First-principles data

## Pd2CuSn intermetallic in P4/mmm, external pressure of 2 GPa
DFT (r2SCAN) results
density of states within about 0.2 eV of the Fermi level: 0.388 states/eV per atom
mean Fermi velocity: 7.112 10⁵ m/s

## rubidium calcium magnesium antimonide Rb2CaMgSb2 in P-4m2
DFT (PBEsol) results
volume: 36 Å³ per atom

## boron subarsenide (B6As), shear strain of +0.75% between the [0001] and [11-20] directions
DFT (PBEsol) results
calculated smallest direct gap: 2.591 eV
experiment: B6As (R-3m): smallest direct gap 3.46 eV (film, room-temperature spectroscopic ellipsometry)

## Ti2NbCo4Ge4 in Immm, -0.75% biaxial strain in the (010) plane
DFT (PBEsol) results
density of states within about 0.4 eV of the Fermi level: 0.737 states/eV per atom
energy relative to the unstrained cell: 1.670 meV/atom
mean in-plane stress, positive in tension: -2.696 GPa

## BaLaPSe in R3m, on the lattice of SrLaPSe
DFT (r2SCAN) results
mean electron mass: 0.35 electron masses

## demicheleite-(Cl) (BiSCl)
rev-vdW-DF2 results
volume: 26 Å³ per atom
experiment: volume 25.79 Å³/atom (diffraction)

## CaGeSe2 in Fd-3m
DFT (r2SCAN) results
density: 4.564 g/cm³
mean distance to the nearest neighbour: 2.889 Å
lattice constant a: 11.64 Å
mean distance from the Se site to its 6 nearest neighbours: 2.910 Å

## strontium copper oxide Sr2Cu2O5 in Pbam, [001] axis strained by -3%, remaining dimensions unchanged
DFT (r2SCAN) results
density of states within about 0.4 eV of the Fermi level: 0.325 states/eV per atom
uniaxial stress, positive in tension: -7.968 GPa

## MnP-type ZrTe, shear strain of +3% between the [010] and [001] directions
DFT (r2SCAN) results
mean distance to the nearest neighbour: 2.885 Å
shortest distance from Zr to its first shell of neighbours: 2.885 Å
longest distance from Zr to its first shell of neighbours: 3.299 Å

## AsO2 in Pmna, external pressure of 4.5 GPa
r²SCAN+D4 results
density of states within about 0.4 eV of the Fermi level: 0.017 states/eV per atom

## rubidium scandium sulfide RbScS2 in P6_3/mmc, in the CsScS2 lattice
DFT (r2SCAN) results
hole mass (harmonic mean over directions): 0.615 m_e

## barium strontium zirconium oxide BaSrZr2O6 in Fm-3m
rigid-ion Morse (force field) results
remark: doubtful
energy relative to the Amm2 order: 1.758 meV/atom